Simulation summary

Crystal, Symmetry, System, Theory, Remark, Highest phonon wavenumber at q = 0 (without LO–TO splitting) [cm⁻¹], expt.
MnFe₃Co₃, Fmm2, -, MEAM (force field), without LO-TO splitting, 303, -
Co₂NiGa, P4/mmm, -, HSEsol, without LO-TO splitting, 283, -
CS14, R-3m, at 6 GPa, DFT (LDA), without LO-TO splitting, 1541, -
Pu2O2S, P-3m1, -, DFT (PBEsol), without LO-TO splitting, 401, -
Sr₂Pt₆Sn, C2/m, -, PET-OMat-S (machine-learned potential), without LO-TO splitting, 215, -
wurtzite CdO, -, -1% uniaxial strain along [11-20], PET-OMat-S (machine-learned potential), without LO-TO splitting, 431, "unstrained CdO (rocksalt, Fm-3m): highest zone-centre phonon = 262 cm⁻¹ (infrared measurements)"
C₁₈H₁₀Br₂N₂O₄, P2₁/c, at 1 GPa, PET-MAD-S 1.6+D3(BJ) (machine-learned potential), doubtful: the cell's symmetry or starting geometry may have kept it from a lower structure; without LO-TO splitting, 3212, -
Ti₄PbSiN₂, P2/m, -, DFT (PBEsol), without LO-TO splitting, 650, -
α-Ta2C, P-3m1, -, AM05, without LO-TO splitting, 673, -
Sr₂Zn₃Ga₄Pb, P4̄m2, -, PET-MAD-S 1.6 (machine-learned potential), without LO-TO splitting, 204, -
VIr₂Zn, P4/mmm, -, DFT (PBEsol), without LO-TO splitting, 293, -
Pd₇Cu, I4/mmm, -, DFT (PBEsol), without LO-TO splitting, 235, -
SrNb2O6, P-31m, -, SevenNet-0 (machine-learned potential), without LO-TO splitting, 708, -
HgZnSSe, P6₃mc, -, PET-OMat-S (machine-learned potential), without LO-TO splitting, 304, -
S, I4/mmm, at 2 GPa, rVV10, without LO-TO splitting, 705, "S (Fddd) at ambient pressure: highest zone-centre phonon = 477 cm⁻¹ (the highest of the modes with A_g symmetry, below 20 K, by vibrational spectroscopy)"
CaPdMn, Imma, -, DFT (PBEsol), not the ground state; without LO-TO splitting, 249, -